Computed values

BaCdBiF [P4/nmm] by DFT (PBEsol) => density ρ 7.684 g/cm³, mean nearest-neighbour (NN) spacing 2.826 Å, lattice constant a 4.631 Å, lattice parameter c 9.629 Å, average Bi-site bond length (4 nearest neighbors) 2.984 Å
PtPd$_2$ [P$\bar{3}$m1] by DFT (PBEsol) => density ρ 15.37 g/cm³, mean nearest-neighbour (NN) spacing 2.740 Å, lattice constant a 2.744 Å, lattice parameter c 6.757 Å, average Pd-site bond length (12 nearest neighbors) 2.747 Å
ordered Al$_{0.75}$Ga$_{0.25}$P [P$\bar{4}$3m], -1.5% [001] uniaxial strain by DFT (PBEsol) => density ρ 2.809 g/cm³, mean nearest-neighbour (NN) spacing 2.362 Å, shortest Al–neighbor distance in the first coordination shell 2.362 Å, largest Al–ligand distance in the first coordination shell 2.363 Å, average strain perpendicular to the loading direction 0.511 %
KNa2BN2 [I4/mmm] by r2SCAN meta-GGA => density ρ 2.271 g/cm³, mean nearest-neighbour (NN) spacing 1.978 Å, lattice constant a 4.202 Å, lattice parameter c 10.26 Å, average Na-site bond length (4 nearest neighbors) 2.430 Å; vs experimental value: a = 4.236, c = 10.301 Å (X-ray powder diffraction)
Mn$_4$C$_2$AsCl [P$\bar{6}$m2] by r2SCAN meta-GGA => density ρ 6.033 g/cm³, mean nearest-neighbour (NN) spacing 2.191 Å, lattice constant a 3.137 Å, lattice parameter c 11.44 Å, average Mn-site bond length (3 nearest neighbors) 2.048 Å
AuCo$_3$In$_4$ [P3m1] by DFT (PBEsol) => density ρ 9.849 g/cm³, mean nearest-neighbour (NN) spacing 2.582 Å, lattice constant a 3.160 Å, lattice parameter c 16.24 Å, average Co-site bond length (6 nearest neighbors) 2.524 Å
cubic perovskite potassium niobium oxide by DFT (PBE) => density ρ 4.582 g/cm³, mean nearest-neighbour (NN) spacing 2.180 Å, lattice constant a 4.026 Å, average K-site bond length (12 nearest neighbors) 2.847 Å; vs experimental value: density 4.634 g/cm³ (cubic perovskite, calculated from crystal structure), a = 4.02 Å (E2_1 (perovskite type), listed as cubic, diffraction)
Li$_2$Sn [Fm$\bar{3}$m] by r2SCAN meta-GGA => density ρ 3.171 g/cm³, mean nearest-neighbour (NN) spacing 2.825 Å, lattice constant a 6.524 Å, average Li-site bond length (4 nearest neighbors) 2.825 Å
Sn5Mg3O8 [P4mm] by rev-vdW-DF2 => density ρ 4.668 g/cm³, mean nearest-neighbour (NN) spacing 2.137 Å, lattice constant a 3.913 Å, lattice parameter c 18.45 Å, average Mg-site bond length (4 nearest neighbors) 1.976 Å
HfMoC$_2$ [P4/mmm] by DFT (PBEsol) => density ρ 11.19 g/cm³, mean nearest-neighbour (NN) spacing 2.218 Å, lattice constant a 3.160 Å, lattice parameter c 4.436 Å, average Hf-site bond length (6 nearest neighbors) 2.229 Å
2H-barium manganese trioxide [P6$_3$/mmc], AFM stacking of FM (0001) layers by DFT (PBEsol) => density ρ 6.013 g/cm³, mean nearest-neighbour (NN) spacing 2.083 Å; vs experimental value: BaMnO3 (β, hexagonal, P63/mmc): density 6.11 g/cm³ (X-ray density)
NaCu$_3$OS [R3m] by DFT (PBE) => density ρ 3.813 g/cm³, mean nearest-neighbour (NN) spacing 1.965 Å, lattice constant a 6.213 Å, lattice parameter c 10.23 Å, average Na-site bond length (2 nearest neighbors) 2.534 Å
rock-salt cerium monotelluride, (001) plane strained biaxially by +1.5% by DFT (PBEsol) => density ρ 7.135 g/cm³, mean nearest-neighbour (NN) spacing 3.114 Å, shortest Ce–neighbor distance in the first coordination shell 3.114 Å, largest Ce–ligand distance in the first coordination shell 3.163 Å, lattice strain Δd/d$_0$ of the (001) planes -0.067 %
Zr2HfCN2 [I4/mmm] by DFT (PBE) => density ρ 9.033 g/cm³, mean nearest-neighbour (NN) spacing 2.294 Å, lattice constant a 3.259 Å, lattice parameter c 13.88 Å, average Zr-site bond length (6 nearest neighbors) 2.308 Å
TaAs2 [C2/m] by DFT (PBE) => density ρ 9.983 g/cm³, mean nearest-neighbour (NN) spacing 2.624 Å, lattice constant a 9.445 Å, unit-cell parameter b 3.421 Å, lattice parameter c 7.843 Å, β (conventional cell) 119.7 degrees; vs experimental value: density 10.34 g/cm³ (NbAs2 type, X-ray density, X-ray diffraction), a = 9.337, b = 3.385, c = 7.771 Å (monoclinic OsGe2-type, C2/m setting, powder XRD, on the paper's own axes)
PbCdSe$_2$ [I4/mcm] by r2SCAN meta-GGA => density ρ 7.798 g/cm³, mean nearest-neighbour (NN) spacing 2.844 Å, lattice constant a 7.571 Å, lattice parameter c 7.096 Å, average Se-site bond length (2 nearest neighbors) 2.701 Å
Hf$_3$NbN$_4$ [C2/m], ordering with C2/m symmetry, 46% of pairs unlike by DFT (PBE) => density ρ 12.37 g/cm³, mean nearest-neighbour (NN) spacing 2.229 Å, lattice constant a 11.07 Å, unit-cell parameter b 6.416 Å, lattice parameter c 5.501 Å, β (conventional cell) 109.9 degrees
CrGa$_4$ [Im$\bar{3}$m] by DFT (PBEsol) => density ρ 6.287 g/cm³, mean nearest-neighbour (NN) spacing 2.421 Å, lattice constant a 5.591 Å, average Cr-site bond length (8 nearest neighbors) 2.421 Å; vs experimental value: a = 5.64 Å (PtHg4 type)
gallium(III) antimonide (GaSb), (001) plane strained biaxially by +1% by DFT (PBEsol) => density ρ 5.511 g/cm³, mean nearest-neighbour (NN) spacing 2.656 Å, shortest Sb–neighbor distance in the first coordination shell 2.656 Å, largest Sb–ligand distance in the first coordination shell 2.656 Å, lattice strain Δd/d$_0$ of the (001) planes -0.902 %; vs experimental value: unstrained GaSb (F-43m): density 5.613 g/cm³ (300 K)
Ag$_3$InGa$_2$C$_3$ [P$\bar{6}$2m] by DFT (PBEsol) => density ρ 7.173 g/cm³, mean nearest-neighbour (NN) spacing 2.068 Å, lattice constant a 6.175 Å, lattice parameter c 4.303 Å, average Ag-site bond length (18 nearest neighbors) 3.325 Å
RbCaI$_3$ [Pnma] by DFT (PBEsol) => density ρ 4.172 g/cm³, mean nearest-neighbour (NN) spacing 3.199 Å, lattice constant a 10.31 Å, unit-cell parameter b 4.600 Å, lattice parameter c 17.00 Å, average Ca-site bond length (6 nearest neighbors) 3.107 Å
KLaIrO$_4$ [I4mm] by DFT (PBE) => density ρ 7.314 g/cm³, mean nearest-neighbour (NN) spacing 2.127 Å, lattice constant a 3.946 Å, lattice parameter c 12.66 Å, average K-site bond length (9 nearest neighbors) 2.785 Å
rock-salt lanthanum monosulphide [Fm$\bar{3}$m] by DFT (PBEsol) => density ρ 5.801 g/cm³, mean nearest-neighbour (NN) spacing 2.903 Å, lattice constant a 5.806 Å, average S-site bond length (6 nearest neighbors) 2.903 Å; vs experimental value: density 5.75 g/cm³ (cubic), a = 5.857 Å (rocksalt, powder XRD)
ordered Ge$_{0.25}$Si$_{0.75}$ [R3m] by DFT (PBEsol) => density ρ 3.155 g/cm³, mean nearest-neighbour (NN) spacing 2.363 Å, lattice constant a 3.880 Å, lattice parameter c 19.00 Å, average Ge-site bond length (4 nearest neighbors) 2.389 Å
Pb$_4$S$_2$TeSe [Pm] by rVV10 => density ρ 7.424 g/cm³, mean nearest-neighbour (NN) spacing 2.969 Å, lattice constant a 4.440 Å, unit-cell parameter b 4.405 Å, lattice parameter c 12.57 Å, β (conventional cell) 90.59 degrees
BiGa [Fm$\bar{3}$m] by DFT (PBE) => density ρ 8.563 g/cm³, mean nearest-neighbour (NN) spacing 3.001 Å, lattice constant a 6.002 Å, average Ga-site bond length (3 nearest neighbors) 3.001 Å
NbMnCoIn [F$\bar{4}$3m] by DFT (PBEsol) => density ρ 9.492 g/cm³, mean nearest-neighbour (NN) spacing 2.634 Å, lattice constant a 6.082 Å, average In-site bond length (8 nearest neighbors) 2.634 Å
Ge$_7$C [P$\bar{4}$3m], (001) plane strained biaxially by +1.5% by DFT (PBEsol) => density ρ 5.356 g/cm³, mean nearest-neighbour (NN) spacing 2.241 Å, shortest C–neighbor distance in the first coordination shell 2.117 Å, largest C–ligand distance in the first coordination shell 2.117 Å, lattice strain Δd/d$_0$ of the (001) planes -1.282 %
In2AuBi [F-43m] by DFT (PBE) => density ρ 10.13 g/cm³, mean nearest-neighbour (NN) spacing 3.234 Å, lattice constant a 7.469 Å, average In-site bond length (8 nearest neighbors) 3.234 Å
GeZn2O3 [P3m1] by DFT (PBE) => density ρ 5.062 g/cm³, mean nearest-neighbour (NN) spacing 2.027 Å, lattice constant a 3.297 Å, lattice parameter c 8.760 Å, average Ge-site bond length (4 nearest neighbors) 2.239 Å
ordered CaSe$_{0.25}$Te$_{0.75}$ [P$\bar{4}$m2] by r2SCAN meta-GGA => density ρ 3.418 g/cm³, mean nearest-neighbour (NN) spacing 2.983 Å, lattice constant a 5.445 Å, lattice parameter c 10.20 Å, average Ca-site bond length (4 nearest neighbors) 3.019 Å
cubic caesium germanium bromide by r2SCAN meta-GGA => density ρ 4.311 g/cm³, mean nearest-neighbour (NN) spacing 3.008 Å, lattice constant a 5.556 Å, average Ge-site bond length (6 nearest neighbors) 2.778 Å